Crystal, Space group, System, Method, Calculated smallest valence-to-conduction band gap at the same k-point [eV], experimental value
rhombohedral GaAl₂BP₄, "R3m, #160", (0001) plane strained biaxially by +1.2%, MVS, 1.305, -
NaBiS2, I41/amd, -, hybrid DFT (HSE06), 1.301, "NaBiS2 (alloy, Fm-3m): band gap = 1.4 eV (nanostructure, optical absorption)"